First-principles data

We ran rev-vdW-DF2 on HfVS3Se (P3m1) and found that its cell volume per atom is 20.2 A^3/atom.
When Pt2NI (P-4m2) is calculated with GGA-PBEsol, the cell volume per atom is 18.3 A^3/atom.
When Li2MnCoAs2 (P-4m2) (-1.2% biaxial strain in the (001) plane) is calculated with GGA-PBE (remark: doubtful), the cell volume per atom is 15.0 A^3/atom.
When α-PbO2-type stannic oxide is calculated with CHGNet 0.3.0 (machine-learned potential), the cell volume per atom is 12.4 A^3/atom. When SnO2 (P42/mnm) is measured, the volume is 11.92 Å³/atom (diffraction).
When SiIn (P63mc) is calculated with GGA-PBE, the cell volume per atom is 27.5 A^3/atom.
When InS (indium(II) sulfide) (Fm-3m) is calculated with MACE-MPA-0 (machine-learned potential), the cell volume per atom is 22.6 A^3/atom. In the lab, InS (Pnnm) shows a volume of 23.29 Å³/atom (diffraction).
When KF (Fm-3m) (at 4 GPa) is calculated with optB88-vdW, the cell volume per atom is 17.3 A^3/atom. Experiment gives KF (Fm-3m) at ambient pressure a volume of 19.11 Å³/atom (diffraction).
We ran GGA-PBE on GaAl3O6 (R32) and found that its cell volume per atom is 9.1 A^3/atom.